La2Ni2GaAs [Imm2] by optB88-vdW => density of electronic states g(E) within roughly 0.2 eV on either side of the Fermi level 0.652 states/eV per atom
VPtNi [C2/c], biaxial ε∥ = +1.2%, (001) plane by PBEsol => density of electronic states g(E) within roughly 0.2 eV on either side of the Fermi level 0.782 states/eV per atom, strain energy 5.545 meV/atom, average in-plane stress (σxx + σyy)/2 (tensile > 0) 5.836 GPa
ZrTiP2Br2, sheet by LDA (remark: doubtful) => density of electronic states g(E) within roughly 0.2 eV on either side of the Fermi level 0.298 states/eV per atom
WS3 [Pm-3m] by PBE => density of electronic states g(E) within roughly 0.2 eV on either side of the Fermi level 0.651 states/eV per atom, average electron speed at the Fermi level 5.177 10⁵ m/s
BaTiGe [P4/nmm], +0.8% biaxial strain in the (001) plane by revPBE => density of electronic states g(E) within roughly 0.2 eV on either side of the Fermi level 1.182 states/eV per atom
ScB3N4 [P-6m2] by PBE+D3(BJ) => density of electronic states g(E) within roughly 0.2 eV on either side of the Fermi level 0.269 states/eV per atom
ThFe2 [Fd-3m] by PBEsol => density of electronic states g(E) within roughly 0.2 eV on either side of the Fermi level 1.334 states/eV per atom, degree of spin polarisation around EF -53.44 %, maximum local spin moment 1.673 Bohr magnetons
LiNi2Si [P63/mmc] by PBEsol (remark: doubtful) => density of electronic states g(E) within roughly 0.2 eV on either side of the Fermi level 0.557 states/eV per atom
calcite-type VBO3 [R-3c], +1% biaxial strain in the (0001) plane by revPBE => density of electronic states g(E) within roughly 0.2 eV on either side of the Fermi level 0.425 states/eV per atom, degree of spin polarisation around EF 100 %, maximum local spin moment 1.877 Bohr magnetons
NaGaS2 [P-6m2], on the lattice of InGaS2 by PBE+D3(BJ) => density of electronic states g(E) within roughly 0.2 eV on either side of the Fermi level 0.640 states/eV per atom
CeNiSi2 [Cmcm], biaxial ε∥ = -3%, (001) plane by LDA => density of electronic states g(E) within roughly 0.2 eV on either side of the Fermi level 1.009 states/eV per atom
GaSb [I-4m2] by PBE => density of electronic states g(E) within roughly 0.2 eV on either side of the Fermi level 0.404 states/eV per atom, average electron speed at the Fermi level 11.86 10⁵ m/s, E − EZB 189.4 meV/atom, VRH shear modulus G 19.60 GPa, polycrystalline Young's modulus (Hill) 52.02 GPa [measured: GaSb (F-43m): shear modulus 34.2 GPa (isotropic average of measured elastic constants); GaSb (sphalerite, F-43m): Young's modulus 76 GPa]
Ag2NiGeO4 [Pmm2], biaxial ε∥ = +2%, (001) plane by vdW-DF2 => density of electronic states g(E) within roughly 0.2 eV on either side of the Fermi level 0.234 states/eV per atom, degree of spin polarisation around EF 50.35 %, maximum local spin moment 0.861 Bohr magnetons
Hf3NbN4 [Cmmm] by PBE => density of electronic states g(E) within roughly 0.2 eV on either side of the Fermi level 0.359 states/eV per atom
WNbO4 [Cmmm] by revPBE => density of electronic states g(E) within roughly 0.2 eV on either side of the Fermi level 0.519 states/eV per atom
GaSe [F-43m] by vdW-DF-C09 => density of electronic states g(E) within roughly 0.2 eV on either side of the Fermi level 0.667 states/eV per atom, average electron speed at the Fermi level 4.379 10⁵ m/s, relative total energy (P63mc phase taken as zero) 377.8 meV/atom